r²SCAN run on AgLiCl2 [R-3m], (10-10) surface, 7.5 Å film finished: theoretical minimum vertical band gap = 2.765 eV
GGA-PBE run on AlB2-type MgB2 [P6/mmm], (11-20) surface, 6.2 Å film finished: density of states within about 0.2 eV of the Fermi energy = 0.315 states/eV per atom
GGA-PBEsol run on TiNbCN [No. 156] finished: cell length a = 2.962 Å, cell parameter along the c axis = 5.527 Å, density = 6.595 g/cm³, mean nearest-neighbour distance = 2.188 Å, closest atom–atom distance = 2.177 Å
GGA-PBE run on MnCu2 [P-3m1], (0001) surface, 12.5 Å film (remark: doubtful) finished: density of states within about 0.2 eV of the Fermi energy = 1.288 states/eV per atom
rev-vdW-DF2 run on ordered GeS₀.₅Se₀.₅ [No. 11], free-standing 2D crystal, number of layers: 2 (remark: doubtful) finished: cleavage energy Ecl = 0.51 J m⁻²
GGA-PBEsol run on In₅NP₃As [No. 44], (010) slab, 8.2-Å-thick slab finished: theoretical minimum vertical band gap = 0.330 eV
LDA run on HfZrC2 [R-3m], (11-20) surface, 5.0 Å film finished: workfunction = 3.54 eV
HSE06+D3(BJ) run on InSb, (110) slab, 7.0-Å-thick slab finished: IP = 4.97 eV; vs lab value: ionisation energy = 4.77 eV (single crystal, (110) face, 300 K, p-type, 5e14 cm-3, photoelectric emission)
r²SCAN run on orthorhombic MoGe₂, (010) slab, 5.2-Å-thick slab finished: workfunction = 4.68 eV
LDA run on TiVS2Se2 [P3m1] finished: density of states within about 0.4 eV of the Fermi energy = 0.590 states/eV per atom, spin polarisation of the electronic states near the Fermi level = -3.04 %, largest atomic spin magnetic moment = 0.492 μB
GGA-PBE run on ordered Ga₀.₂Al₀.₈N [No. 12], (100) slab, 16.8-Å-thick slab finished: surface energy σ = 3.85 J m⁻²
r²SCAN run on RuPdGe₂ [No. 31], (010) slab, 11.6-Å-thick slab finished: workfunction = 4.80 eV
PW91 run on IrAl5Cu [P-6m2] finished: density of states within about 0.4 eV of the Fermi energy = 0.403 states/eV per atom
GGA-PBE run on ScTiCo4 [F-43m], neutral Ti vacancy, 24-atom cell (remark: doubtful) finished: average outward breathing displacement of the defect's nearest neighbours = 0.004 Å, maximum host-atom displacement = 0.375 Å
SevenNet-l3i5 (machine-learned potential) run on BaSr₅GaBiO₂ [No. 123] finished: isotropic shear modulus μ (Hill approximation) = 16.10 GPa, Hill-averaged Young's modulus = 40.68 GPa, elastic modulus C11 = 49.20 GPa, elastic modulus C12 = 22.15 GPa, elastic modulus C13 = 16.18 GPa, elastic modulus C33 = 50.26 GPa
GGA-PBE run on niningerite (MgS), (001) slab, 10.4-Å-thick slab finished: theoretical minimum vertical band gap = 3.356 eV
PET-OMAD-S (machine-learned potential) run on MoSeTe [P-6m2], Nb substituting for Mo (next to 6 Se), 1 in 8 (remark: doubtful: it includes the strain energy of another functional's geometry) finished: substitution energy E_sub = -1.09 eV
r²SCAN run on ThRu₂B₂ [No. 70], neutral native boron interstitial, periodic cell with 30 atoms finished: maximum host-atom displacement = 0.858 Å
GGA-PBEsol run on ZrWCS [P-6m2] finished: cell length a = 3.299 Å, cell parameter along the c axis = 11.65 Å
LDA run on InGa2P3 [P3m1], neutral Ga interstitial, 24-atom cell finished: theoretical maximum gap around the Fermi energy = 0.290 eV, theoretical HOMO-LUMO energy gap ΔEHL = 0.000 eV
GGA-PBEsol run on Cs₂FCl [No. 166], ε_biaxial = -1.2%, strain plane (0001) in the ordered-cell basis finished: cell length a = 4.427 Å, cell parameter along the c axis = 22.82 Å
WC run on CrCl₃, free-standing 2D crystal finished: IP = 6.63 eV
PBE+rVV10L run on AlCl₃ [No. 12], free-standing 2D crystal, number of layers: 2 finished: theoretical minimum vertical band gap = 5.431 eV
MACE-MPA-0 (machine-learned potential) run on Ti₃Co₂₀B₆ [No. 225], neutral boron on the cobalt site (14-fold site), 29-atom supercell, elemental reference states finished: formation energy E_f = 1.17 eV
GGA-PBEsol run on CsInSe3 [P21/c], (010) surface, 11.8 Å film finished: surface energy σ = 0.12 J m⁻²
PET-OMat-S (machine-learned potential) run on InGaAl4As6 [C222] finished: E_form = -0.41 eV per atom
PBE+D3(BJ) run on BiSbS3 [P21/m], sheet, 1 layer finished: cleavage energy Ecl = 0.34 J m⁻²
GGA-PBE run on orthorhombic PtSi, neutral silicon monovacancy, 32-site supercell, μ_Pt at the Pt-rich limit finished: formation energy E_f = -0.64 eV
GGA-PBEsol run on YAl₇N₈ [No. 65], substitutional carbon impurity at the nitrogen site (site 2 of 3), doped with 12.5% carbon finished: cell length a = 5.916 Å, unit-cell parameter b = 8.404 Å, cell parameter along the c axis = 5.985 Å, average nearest-neighbor distance at the 6-coordinate dopant site = 2.138 Å, volume change per atom = 1.853 %
LDA run on M'-type YTaO₄ (remark: doubtful: it includes the strain energy of another functional's geometry) finished: E_form = -3.66 eV per atom; vs lab value: formation enthalpy = -2067 kJ/mol (M' monoclinic, powder, 298 K, oxide melt solution calorimetry with literature oxide enthalpies)
GGA-PBEsol run on CoIr₂ [No. 15], (001) slab, 8.6-Å-thick slab finished: theoretical energy gap = 0.00 eV
revPBE run on Hf₄CN₃ [No. 166], (112̄0) slab, 6.4-Å-thick slab (remark: doubtful: it includes the strain energy of another functional's geometry) finished: surface energy σ = 2.93 J m⁻²